First-principles data

Crystal  Space group  System  Theory  Remark  Result  measured
Cu4As  I4/m, no. 87  +2.4% uniaxial strain along [110]  r²SCAN  -  mean density of states in a window of roughly ±0.2 eV centred on EF 0.289 states/eV per atom; E_strain 2.023 meV atom⁻¹; axial stress under uniaxial loading (tensile positive) 1.946 GPa  -
Lu2O2Te  P-3m1, no. 164  +0.5% biaxial strain in the (10-10) plane  HSE  -  c 7.121 Å; ρ 9.369 g cm⁻³; nearest-neighbor distance averaged over all atoms 2.399 Å; shortest bond length from Lu to its first coordination sphere 2.224 Å; maximum distance from Lu to its first-shell neighbors 2.276 Å; perpendicular strain ε⊥ along the (10-10) normal -0.366 %  -
Sc2Te  P63mc, no. 186  -  MACE-MPA-0 (machine-learned potential)  -  V/N 26.3 Å^3/atom  -
InAl3Sb4  Pmm2  -  r²SCAN+D3(BJ)-ATM  -  lowest zone-centre optic mode frequency (negative when imaginary) 47.86 cm^-1; mean high-frequency relative permittivity 10.99; polarization-averaged long-wavelength refractive index 3.315  -
CsYTlInI6  R3, no. 146  -  PET-OMat-S (machine-learned potential)  -  arithmetic mean of the Voigt and Reuss shear moduli 2.51 GPa; VRH Young's modulus 6.91 GPa; elastic tensor component C11 12.94 GPa; elastic tensor component C12 9.75 GPa; elastic tensor component C13 7.07 GPa; elastic tensor component C33 11.72 GPa  -
β-TeO3  -  +3% uniaxial strain along [0001], other dimensions held  HSE  -  calculated direct band gap 2.534 eV  -
MoN  P63/mmc, no. 194  at 3 GPa  r²SCAN  -  lattice parameter a 2.838 Å; c 11.37 Å; ρ 9.214 g cm⁻³; nearest-neighbor distance averaged over all atoms 2.151 Å; shortest bond length from N to its first coordination sphere 2.133 Å; maximum distance from N to its first-shell neighbors 2.205 Å  MoN (phase not stated) at ambient pressure: density = 9180 kg/m³
V3O4  I4/mmm, no. 139  on the lattice of Ti3O4  rVV10  doubtful  mean density of states in a window of roughly ±0.2 eV centred on EF 0.936 states/eV per atom; spin polarization near the Fermi level 24.08 %; maximum atom-resolved spin moment 1.579 μ_B  -
MnP  Cmcm, no. 63  -  r²SCAN+rVV10  -  ΔEf -0.08 eV atom⁻¹  MnP (Pnma): formation enthalpy = -27 kcal/mol, or -0.585 eV/atom (298 K)
HfO2  Pca21, no. 29  +0.5% uniaxial strain along [100]  HSE  -  calculated direct band gap 6.321 eV  unstrained HfO2 (monoclinic, P21/c): smallest direct gap = 5.61 eV (powder, 300 K, diffuse reflectance)
KBaBiI6  P312, no. 149  -  WC  doubtful  electron effective mass m* 1.08 m₀  -
In5Ga2P3As4  R3m, no. 160  -  PET-MAD-S 1.6 (machine-learned potential)  -  incompressibility 61 GPa  -
alpha-Li2O  -  +0.8% uniaxial strain along [110]  MS-PBEl  -  V/N 8.2 Å^3/atom  unstrained Li2O (Fm-3m): volume = 8.22 Å³/atom (diffraction)
SnGeSi6  Pmm2, no. 25  +3% shear strain between [010] and [001]  GFN1-xTB (tight binding)  -  E_strain 2.828 meV atom⁻¹; stress in shear 1.297 GPa  -
In2Ga3P2Sb3  R3m, no. 160  -  GGA-PBEsol  -  elastic tensor component C44 25.83 GPa; Poisson's ratio (Voigt–Reuss–Hill average) 0.280; theoretical Vickers hardness (Hv, empirical model) 4.274 GPa; polycrystalline longitudinal elastic wave velocity vl 4.197 km s⁻¹; transverse wave speed cT in a polycrystalline solid 2.318 km s⁻¹; Debye temperature derived from elastic moduli 255.4 K  -
CdCo2P2  I4/mmm, no. 139  +1.5% biaxial strain in the (100) plane  vdW-DF3-opt1  without LO-TO splitting  top zone-centre optical mode 440 cm^-1  -
Cs4AuHCl2  P2/m, no. 10  +1.5% uniaxial strain along [010]  HSE  -  V/N 43.9 Å^3/atom  -
Ti3S2Se4  P-3m1, no. 164  -  optB88-vdW  doubtful: it includes the strain energy of another functional's geometry  ΔEf -1.40 eV atom⁻¹  -
TiVMo2O6  R3, no. 146  -  GGA-PBEsol  doubtful: it relaxed to a cell whose proportions differ from the given one's by over 8%  lowest zone-centre optic mode frequency (negative when imaginary) 90.93 cm^-1  -
RbKNa2Se2  P4mm, no. 99  -  GGA-PBEsol  -  lowest zone-centre optic mode frequency (negative when imaginary) 66.81 cm^-1; mean high-frequency relative permittivity 3.994; polarization-averaged long-wavelength refractive index 1.998; ne − no -0.010  -
SnSi7  R3  -  r²SCAN  -  lattice parameter a 9.696 Å; c 5.812 Å; ρ 3.320 g cm⁻³; nearest-neighbor distance averaged over all atoms 2.371 Å  -
Rb2MoOBr5  I4mm, no. 107  -  MACE-MPA-0 (machine-learned potential)  doubtful: it relaxed to a cell whose proportions differ from the given one's by over 8%  V/N 33.0 Å^3/atom  -
Ba2LaTaO6  R-3, no. 148  -3% biaxial strain in the (0001) plane, other dimensions held  HSEsol  -  calculated direct band gap 5.337 eV  -
AgZrZn2  Amm2, no. 38  -  PET-OMAD-S (machine-learned potential)  -  lowest zone-centre optic mode frequency (negative when imaginary) 59.55 cm^-1  -